First-principles data

r²SCAN gives BeO [I4/m] (+4.5% biaxial strain in the (001) plane) an energy relative to the unstrained structure of 35.83 meV atom⁻¹ and an avg. in-plane stress (+ = tension) of 15.12 GPa.

PBEsol gives tetragonal Cd2BaSb [P4mm] a θ_D from elastic constants of 107.4 K.

PBEsol predicts that trigonal Re3TiS6Te2 [P3m1] (remark: doubtful: it includes the strain energy of another functional's geometry) has a ΔH_f of -0.42 eV/atom.

SevenNet-l3i5 (machine-learned potential) predicts that rhombohedral IrRbSe2 [R3m] has a lowest optical-branch frequency at the BZ center (negative for an imaginary mode) of 60.53 1/cm.

LDA predicts that tetragonal AlAgSiS4 [I-4] has a cell volume per atom of 20.5 A^3/atom.

PET-OMat-S (machine-learned potential) gives hexagonal YSH [P6_3/mmc] (+2% biaxial strain in (11-20), no Poisson relaxation) an energy relative to the unstrained structure of 8.253 meV atom⁻¹ and an avg. in-plane stress (+ = tension) of 3.901 GPa.

SCAN predicts that tetragonal LuYLi2S4 [I-4m2] has a m_e* of 0.38 m_e.

PBEsol gives Cu2MnSnS4 [I-4] (remark: not the ground state) a near-Fermi-level density of states (DOS, window half-width ≈ 0.2 eV) of 0.117 states/eV per atom, a degree of spin polarisation around E_F of -7.40 % and a largest atomic spin magnetic moment of 3.979 μ_B. As measured, Cu2MnSnS4 (I-42m) has an ordered moment of 4.28 μB (single crystal, for Mn, 2 K, single-crystal neutron diffraction).